Computed values

ferberite (FeWO4) [P2/c] by revPBE → lattice constant a 4.775 Å, lattice constant b 5.790 Å, lattice constant c 5.007 Å, cell angle β 89.40 degrees; vs observed: a = 4.725, b = 5.696, c = 4.95 Å (neutron powder diffraction, on the paper's own axes)
matlockite-type SrClF [P4/nmm] by vdW-DF2 → isotropic shear modulus 24.4 GPa, isotropic Young's modulus 63.1 GPa, isotropic Poisson's ratio 0.291, elastic constant C11 85.4 GPa, elastic constant C12 26.9 GPa, elastic constant C13 39.1 GPa; vs observed: C11 = 93.8 GPa (ultrasonic and Brillouin scattering), C12 = 29.6 GPa (ultrasonic and Brillouin scattering)
zinc-blende MgS by revPBE+D3 → formation energy -1.46 eV per atom; vs observed: MgS (Fm-3m): formation enthalpy = -346 kJ/mol, or -1.793 eV/atom (298.15 K)
ε-CoSi by AM05 → lattice constant a 4.378 Å; vs observed: a = 4.438 Å (B20 (FeSi type))
chalcopyrite LiInTe2 [I-42d] by PBE+D3 → volume 32.0 Å³ per atom
YNi2B2C [I4/mmm] by MS2 → volume 10.7 Å³ per atom
Fe2TiO4 [Imma] by B3LYP → spin moment of Fe 3.42 μB; vs observed: Fe2TiO4 (phase not stated): ordered moment = 4.2 μB (for Fe, 4.2 K)
NaVSi₂O₆ pyroxene by optB88-vdW → volume 10.8 Å³ per atom; vs observed: volume = 10.67 Å³/atom (diffraction)
RhAs₃ [Im3̄] by HSE06+D3 → lattice constant a 8.353 Å; vs observed: a = 8.443 Å (skutterudite, 298 K)
α-GeTe by OFR2 → lattice constant a 4.152 Å, lattice constant c 10.633 Å; vs observed: a = 4.156, c = 10.663 Å (rhombohedral)
bismuthinite (Bi₂S₃) by r²SCAN+D4 (remark: without LO-TO splitting) → highest zone-center phonon 306 cm⁻¹
fluorite-type TbO₂, 4f states included as valence states by r²SCANh → spin moment of Tb 6.54 μB; vs observed: ordered moment = 6.25 μB (for Tb)
orthorhombic Ta₃N₅ by r²SCANh (remark: without LO-TO splitting) → highest zone-center phonon 911 cm⁻¹; vs observed: Ta3N5 (orthorhombic Ta3N5, Cmcm): highest zone-centre phonon = 910 cm⁻¹ (film, 300 K, Raman spectroscopy)
B2 LaMg by MACE-MPA-0 (a learned potential that was trained on PBE), at its own relaxed structure and not DFT's → volume 31.2 Å³ per atom; vs observed: volume = 31.17 Å³/atom (diffraction)
PbCl2-type ThS₂ [Pnma] by optB88-vdW → volume 22.6 Å³ per atom; vs observed: volume = 22.25 Å³/atom (diffraction)
Ba₂YTaO₆ [Fm3̄m] by PBE+D3 (remark: of the electrons alone, at long wavelengths) → refractive index 2.15, birefringence 0.000